{"compound": "CdPb2I6", "space_group": "P-31m", "system": "under 6 GPa pressure", "method": "LDA", "cell volume per atom [Å^3/atom]": 31.1}
{"compound": "Au2BaO4", "space_group": "I4_1/a", "system": "+2.4% [001] uniaxial strain", "method": "PBEsol", "minimum optical phonon frequency ω_min at the Γ point (imaginary modes negative) [cm-1]": 84.42, "average high-frequency dielectric constant": 6.473, "long-wavelength refractive index n∞ averaged over polarisation directions": 2.544}
{"compound": "Sn2ZrS5Se", "space_group": "P3m1", "method": "rVV10", "minimum optical phonon frequency ω_min at the Γ point (imaginary modes negative) [cm-1]": 21.61}
{"compound": "LaSeO3H", "space_group": "P2_1/m", "method": "PBEsol", "average electron effective mass [m₀]": 2.17}
{"compound": "chalcopyrite CuBSe2", "space_group": "I-42d", "method": "HSE06", "E_form [eV/atom]": -0.24}
{"compound": "In2Al3AsSb4", "space_group": "R3m", "method": "PET-OMAD-S (machine-learned potential)", "GH [GPa]": 24.71, "Young's modulus (Voigt–Reuss–Hill average) [GPa]": 63.33, "single-crystal elastic constant C11 [GPa]": 85.05, "single-crystal elastic constant C12 [GPa]": 31.51, "single-crystal elastic constant C13 [GPa]": 26.33, "single-crystal elastic constant C33 [GPa]": 96.15}
{"compound": "Ra4AsP3H4", "space_group": "R3m", "method": "PET-MAD-S 1.6 (machine-learned potential)", "cell volume per atom [Å^3/atom]": 26.6}
{"compound": "ordered AlP0.4As0.4Sb0.2", "space_group": "R3m", "method": "MACE-MPA-0 (machine-learned potential)", "cell volume per atom [Å^3/atom]": 23.3}
{"compound": "CaRbSbBr6", "space_group": "P312", "method": "LDA", "remark": "doubtful: it relaxed to a cell whose proportions differ from the given one's by over 8%; without LO-TO splitting", "ω_max(Γ) [cm-1]": 229}
{"compound": "Pd9InSb2", "space_group": "P-3m1", "system": "+2.25% shear strain between [0001] and [1-100]", "method": "r2SCAN", "nearest-neighbor distance averaged over all atoms [Å]": 2.813, "min. Sb–1NN distance [Å]": 2.802, "first-shell Sb bond distance (max.) [Å]": 2.896}
{"compound": "lead orthogermanate", "space_group": "P1", "system": "with the lattice vectors of SnPb2O4", "method": "LDA", "theoretical minimum vertical band gap [eV]": 1.841}
{"compound": "HfRu2B2", "space_group": "I4/mmm", "method": "LDA", "cell volume per atom [Å^3/atom]": 11.6}
{"compound": "WOF3", "space_group": "Cmcm", "method": "rVV10", "remark": "without LO-TO splitting", "ω_max(Γ) [cm-1]": 812}
{"compound": "ordered NiGa0.25Al0.75", "space_group": "P4/mmm", "method": "r2SCAN", "cell volume per atom [Å^3/atom]": 11.8}
{"compound": "In3PdRh2Mg3", "space_group": "P-62m", "method": "vdW-DF-C09", "remark": "doubtful: it includes the strain energy of another functional's geometry", "E_form [eV/atom]": -0.39}
{"compound": "Li4Te3S", "space_group": "P1", "method": "PBEsol", "speed of sound (longitudinal, polycrystalline) [km/s]": 3.306, "vt (polycrystal) [km/s]": 1.712, "elastic Debye temperature θD [K]": 197.4}
{"compound": "Ga3InNAs3", "space_group": "Pm", "method": "HSE06", "bulk modulus B0 [GPa]": 80}
{"compound": "3R-copper gallium oxide", "system": "biaxially strained by +0.5% in the (10-10) plane", "method": "PBEsol", "remark": "without LO-TO splitting", "ω_max(Γ) [cm-1]": 695, "measured": "unstrained CuGaO2 (rhombohedral delafossite, R-3m): highest zone-centre phonon = 729 cm⁻¹ (Raman spectroscopy)"}
{"compound": "Zn2MgSr", "space_group": "R-3m", "method": "HISS", "minimum optical phonon frequency ω_min at the Γ point (imaginary modes negative) [cm-1]": 71.86}
{"compound": "Al2AuNb", "space_group": "P4/mmm", "system": "with the lattice vectors of NbRhAl2", "method": "PBEsol", "ρ0λ along c [10⁻¹⁶ Ω m²]": 15.09}
{"compound": "AlIn3N3As", "space_group": "Cm", "method": "r2SCAN", "remark": "doubtful: the result may have an error that comes from the set-up or the analysis", "d_avg (In site to first-shell neighbours) [Å]": 2.259}
{"compound": "Ru2Mg2O8ClF", "space_group": "Cm", "method": "HSE06", "remark": "doubtful: it relaxed to a cell whose proportions differ from the given one's by over 8%", "magnetic moment [μ_B/atom]": 0.14}
{"compound": "KHIBr", "space_group": "P6_3mc", "method": "rMGGAC", "average electron effective mass [m₀]": 0.49}
{"compound": "SrLiNaBr4", "space_group": "Cm", "system": "under 4 GPa pressure", "method": "PET-OMAD-S (machine-learned potential)", "minimum optical phonon frequency ω_min at the Γ point (imaginary modes negative) [cm-1]": 46.01}